When the orthorhombic Ba₃Ag₃Cd₈(010) surface [Immm, orthorhombic] is calculated with r2SCAN (remark: perhaps lowered by a distortion), the surface energy is 0.6 J/m².

We ran r2SCAN on hexagonal Mg₂PtSi [P6₃/mmc, hexagonal] and found that its volume is 17 Å³ per atom. Measurements on it find a volume of 16.73 Å³/atom (diffraction).

We ran r2SCAN on orthorhombic Sr₇In₃O₂ [Cmmm, orthorhombic] and found that its volume is 29 Å³ per atom.

We ran HSE06 on Ba3GeO4 [Pnma] and found that its theoretical least direct gap is 2.25 eV.

We ran derived from Eliashberg theory (on r²SCAN's linear response, with PBEsol's spin-orbit correction) on rhombohedral tin triphosphide [R-3m, rhombohedral] and found that its depairing current density without defects is 0.43 MA/cm².

When the triclinic BaSb₈(001) surface [P-1, triclinic] is calculated with r2SCAN, the surface energy is 0.4 J/m².

We ran r²SCAN+rVV10 on tetragonal ZrCoGe₂ [P4/nmm, tetragonal] and found that its density is 7.68 g/cm³, its energy above competing phases is 28 meV/atom, its cohesive energy is 5.30 eV/atom and its states at Fermi level is 0.43 per eV per atom.

We ran r²SCAN, quasi-harmonic to first order on rhombohedral Sc₄Ir₂Pd [R-3m, rhombohedral] and found that its mean linear thermal expansion at 300 K by r2SCAN is 9.3 10⁻⁶/K, its mean linear thermal expansion from 300 to 1000 K by r2SCAN is 9.8 10⁻⁶/K, its mean Grüneisen parameter at 300 K by r2SCAN is 1.67 and its thermal pressure coefficient at 300 K by r2SCAN is 3.51 MPa/K.